Calculated properties

Within PBEsol, a (001) film of LaPdIn2 (about 11 Å thick) is found to have a lattice constant a of 4.641 Å, a b-axis lattice constant of 10.62 Å, a ⟨d_NN⟩ of 2.854 Å and a vertical height h between the lowest and highest atoms of 10.19 Å.

Te substituting for Br (TeBr) in CuGaBr₄ (space group I-4, no. 82) (1 out of 20) was studied in r²SCAN, where its substitutional energy equals 1.67 eV.

CaCu₄Al₇Pb (space group C2, no. 5) (near configuration) was studied in r²SCAN, where its lattice constant a equals 10.52 Å, its b-axis lattice constant equals 8.826 Å, its unit-cell parameter c equals 10.53 Å and its minimum Pb–Pb separation equals 2.897 Å.

Within PBEsol+DMFT, TiFe₂Al₅ (space group I4/mmm, no. 139) is found to have a largest paramagnetic-state d-shell local moment at long times of 1.512 Bohr magnetons and a largest instantaneous d-electron local moment of 2.118 Bohr magnetons.

Sr₅Au₂O₈ (space group I4/mmm, no. 139) was studied in SevenNet-l3i5+D3(BJ) (machine-learned potential), where its V/N equals 15.1 A^3/atom. In the lab, Sr5Au2O8 (F222) shows a volume of 14.97 Å³/atom (diffraction).

Within PBEsol, a neutral Fe vacancy defect (VFe) in FeNi₇ (space group I4/mmm, no. 139) (simulation box of 32 atoms) is found to have a DOS within ~0.4 eV of E_F of 1.246 states/eV per atom, a spin polarization around the Fermi energy of -56.67 %, a net spin magnetic moment per cell of 25.63 Bohr magnetons and a maximum atom-resolved spin moment of 2.824 Bohr magnetons.

Within WC, a (11-20) slab of TiTa₂Ru₄Al (space group R-3m, no. 166) (10.9 Å thick film) is found to have a DOS within ~0.2 eV of E_F of 0.519 states/eV per atom.

A neutral C vacancy defect (VC) (site 3 of 6) in PbSi₂C₃ (space group P3m1, no. 156) (simulation box of 36 atoms) was studied in r²SCANh (remark: doubtful: the moment doesn't fit the electron count, so bands are partly filled on this k-mesh), where its calculated HOMO-LUMO energy gap ΔE_HL equals 0.000 eV, its net spin magnetic moment per cell equals 1.485 Bohr magnetons and its maximum atom-resolved spin moment equals 0.143 Bohr magnetons.

BaCaAu2 (space group P4/mmm) was studied in OFR2, where its DOS within ~0.2 eV of E_F equals 0.693 states/eV per atom and its average Fermi velocity equals 5.067 10⁵ m/s.

Within SOGGA, a (110)-oriented film of MnCoPtGa (about 8 Å thick, with iridium in place of the outermost cobalt) is found to have a total magnetic moment per atom of 1.09 μB/atom.

A (111) slab of fluorite-type neptunium dihydride (5.9 Å thick film) was studied in PBEsol (remark: not the ground state), where its E_vac − E_F equals 3.33 eV.

In6P2As3Sb (space group P2/m) was studied in PET-MAD-S 1.6 (machine-learned potential), where its min. optical phonon freq. at Γ (imag. as negative) equals 20.34 1/cm.

A (010)-oriented film of InBi (indium monobismuthide) (about 8 Å thick, orientation given in the ordered crystal's axes, with gallium in place of the outermost indium) was studied in HSE06 (remark: doubtful), where its DOS within ~0.2 eV of E_F equals 0.458 states/eV per atom.

Within r²SCAN, neutral antisite Nb on the Ti sublattice (NbTi) (next to 6 Nb and 8 Ti) in TiNb (space group I4/mmm, no. 139) (simulation box of 32 atoms) (remark: doubtful: the result may have an error that comes from the set-up or the analysis) is found to have a mean radial displacement of the defect's first coordination shell (positive outward) of -0.005 Å.

Within r²SCAN+D3(BJ), a neutral Ta vacancy in Ta2Sn3Se10 (space group P-1) (30-atom cell) is found to have a DOS within ~0.4 eV of E_F of 0.275 states/eV per atom.

Within HSE06, D024 ZrPd3 (space group P63/mmc) is found to have a ΔE_f of -1.01 eV/atom. Measurements on ZrPd3 (P63/mmc) find a formation enthalpy of -0.875 eV per atom.

Within PBEsol+DMFT, a neutral O vacancy (site 2 of 7) in CaCrP2O7 (space group P-1) (44-atom cell) (remark: not the ground state) is found to have a largest paramagnetic-state d-shell local moment at long times of 3.917 Bohr magnetons and a largest instantaneous d-electron local moment of 3.965 Bohr magnetons.

Within HSE06, CaGeTe2 (space group R-3m) is found to have a calculated largest E_g near the Fermi energy of 2.085 eV and a calculated HOMO-LUMO energy gap ΔE_HL of 2.085 eV.

Within vdW-DF2, Ti substituting for W in hexagonal WC (space group P-6m2) (1 in 18) is found to have a DOS within ~0.4 eV of E_F of 0.261 states/eV per atom.

Within r²SCAN, a neutral N vacancy (site 4 of 4) in TaNb4CN4 (space group I4mm) (50-atom cell) (remark: doubtful: the average over energy may be far from the value at the Fermi level itself, and can even change the other way) is found to have a DOS within ~0.4 eV of E_F of 0.358 states/eV per atom.

A (100) slab of Fe₃Pt₂Ni (space group C2/m, no. 12) (12.8 Å thick film) was studied in HSE06 (remark: doubtful: it includes the strain energy of another functional's geometry), where its surface energy equals 1.42 J/m2.

Within r²SCAN+SOC, N substituting for B in Mg2Sc2Ir4B (space group I4/mmm) (1 in 4) is found to have a DOS within ~0.4 eV of E_F of 0.246 states/eV per atom.

Within SevenNet-l3i5+D3(BJ) (machine-learned potential), orthorhombic ZnGeN2 (space group Pna21) is found to have a V/N of 11.5 A^3/atom. Experimentally, it has a volume of 11.40 Å³/atom (diffraction).

A (100) slab of InP (indium monophosphide) (space group P4₂/mnm, no. 136) (17.9 Å thick film) was studied in vdW-DF-cx, where its electron affinity (EA) equals 4.38 eV. Measurements on InP (F-43m) find an electron affinity of 4.3 eV ((100) face, cleaned and annealed surface, UV photoemission).